{"compound": "K2In3", "space_group": "I4/mmm", "method": "DFT (PBEsol)", "cell volume per atom [Å³/atom]": 35}
{"compound": "monoclinic VHf2S4Se2", "space_group": "No. 8", "method": "rev-vdW-DF2", "cell volume per atom [Å³/atom]": 21}
{"compound": "rhombohedral BiSnInCu3", "space_group": "No. 146", "method": "DFT (PBEsol)", "cell volume per atom [Å³/atom]": 19}
{"compound": "γ-CuTi-type AgTi", "system": "-0.8% uniaxial deformation along [110]", "method": "HSE06 hybrid DFT", "cell volume per atom [Å³/atom]": 17, "experiment": "unstrained AgTi (P4/mmm): volume = 17.17 Å³/atom (diffraction)"}